DFT results

Formula	Space group	Case	experiment	Theory	Remark	Result
Ba2AgCuTe2F2	P-4m2, No. 115	neutral Te vacancy, 32-atom supercell	-	hybrid DFT (HSE06)	-	theoretical widest DOS gap near the Fermi level EF 1.832 eV; theoretical HOMO-LUMO gap 1.832 eV
AsP3	R3, No. 146	neutral H interstitial defect, 36-atom supercell	-	hybrid DFT (HSE06)	-	theoretical widest DOS gap near the Fermi level EF 1.466 eV; theoretical HOMO-LUMO gap 0.000 eV
GdH2O2Cl	P21/m, No. 11	Hf substituting for Gd, 1/4 substitution	-	DD-PBE0	doubtful: the result may owe much to the strain of another method's geometry	theoretical widest DOS gap near the Fermi level EF 5.131 eV; theoretical HOMO-LUMO gap 1.378 eV
scheelite-type SrMoO4	I41/a, No. 88	Rh substituting for Mo, doped with 25% rhodium	-	RS-DDH	-	theoretical widest DOS gap near the Fermi level EF 2.848 eV; theoretical HOMO-LUMO gap 2.848 eV; total spin moment ms of the cell 1 μB; maximum local spin moment 0.442 μB
In3SeF7	-	2D sheet	-	DFT (r2SCAN)	-	theoretical widest DOS gap near the Fermi level EF 3.580 eV; theoretical HOMO-LUMO gap 3.580 eV
RbCdInCl6	P312, No. 149	neutral H interstitial defect, 27-atom supercell	-	hybrid DFT (HSE06)	-	theoretical widest DOS gap near the Fermi level EF 2.884 eV; theoretical HOMO-LUMO gap 1.133 eV; total spin moment ms of the cell 1 μB; maximum local spin moment 0.341 μB
1T-PtS2	-	-	band gap = 0.7 eV (powder, quoted from Hulliger)	DFT (r2SCAN)	-	theoretical widest DOS gap near the Fermi level EF 0.876 eV; theoretical HOMO-LUMO gap 0.876 eV
TiSn3S8	P-3m1, No. 164	N substituting for S (site 3 of 4), 1/24 substitution	-	DSH	-	theoretical widest DOS gap near the Fermi level EF 1.668 eV; theoretical HOMO-LUMO gap 1.668 eV; total spin moment ms of the cell 1 μB; maximum local spin moment 0.645 μB
Li2FeBr4	Cmmm, No. 65	Cr substituting for Fe, 1/4 substitution	-	hybrid DFT (HSE06)	doubtful: two programs disagree under PBEsol	theoretical widest DOS gap near the Fermi level EF 2.848 eV
powellite (CaMoO4)	-	Ti substituting for Ca, 1/4 substitution	undoped CaMoO4 (tetragonal scheelite, I41/a): band gap = 3.79 eV (powder, UV-vis diffuse reflectance)	DFT-PBEsol	doubtful: it relaxed to a cell whose proportions differ from the given one's by over 8%	theoretical widest DOS gap near the Fermi level EF 2.472 eV; theoretical HOMO-LUMO gap 0.000 eV
Cd2SSe	I-42d, No. 122	neutral He interstitial defect, 40-atom supercell	-	hybrid DFT (HSE06)	-	theoretical widest DOS gap near the Fermi level EF 1.801 eV; theoretical HOMO-LUMO gap 1.801 eV
Ba3Y2MoO9	P-3m1, No. 164	-	-	TM	-	theoretical widest DOS gap near the Fermi level EF 1.948 eV; theoretical HOMO-LUMO gap 1.948 eV